Simulation summary

- InGaTe3 in Cc: HSE06 mean atomic volume 34.7 Å3/atom
- Zr3CTe in Pnma, #62: r²SCAN+rVV10 mean atomic volume 18.6 Å3/atom
- Ge in P43212: HSE06 mean atomic volume 20.8 Å3/atom; vs experiment: volume 20.45 Å³/atom (diffraction)
- Te (tellurium) in Pm-3m, #221, NM calculation: r²SCAN+D4 mean atomic volume 32.0 Å3/atom; vs experiment: Te (P3121): volume 33.94 Å³/atom (diffraction)